Computed values

MgO (space group F-43m, no. 216) by SCAN -> average volume per atom 12 Å³/atom [lab value: MgO (Fm-3m): volume 9.34 Å³/atom (296 K, diffraction)]
WPSb(010) surface (space group Cmc2_1, no. 36), 12.1 Å film by LDA (remark: doubtful) -> mean density of states in a window of roughly ±0.2 eV centred on E_F 0.354 states/eV per atom
NaMnAs (space group P4/nmm, no. 129), neutral sodium-on-arsenic antisite defect, 24-atom cell, from the pure elements by MACE-MPA-0 (machine-learned potential) -> formation energy 3.5 eV
In4BAs2Sb3 (space group Cm, no. 8), neutral indium-on-arsenic antisite defect (site 2 of 2), 30-atom cell by r2SCAN -> mean density of states in a window of roughly ±0.4 eV centred on E_F 0.226 states/eV per atom
Mo2Re (space group Fmmm, no. 69) by vdW-DF-cx -> lowest optical-branch frequency at the BZ center (negative for an imaginary mode) 106.7 cm^-1
Sr4Te3S (space group Pm-3m, no. 221) by r2SCAN -> formation energy -2.1 eV/atom
molybdenite (MoS2) (space group P6_3/mmc, no. 194), iodine-for-sulfur substitution, under +1% of biaxial strain in the (0001) plane, 1 in 16 by r2SCAN -> calculated largest eigenvalue gap in the neighborhood of the Fermi level 0.497 eV, calculated E_LUMO − E_HOMO 0.000 eV
Pt2Ni3Cu, (001) film, about 12 Å thick ({101} on the underlying tetragonal axes), with Pd for the outermost Ni by RPBE (remark: doubtful) -> mean density of states in a window of roughly ±0.2 eV centred on E_F 1.470 states/eV per atom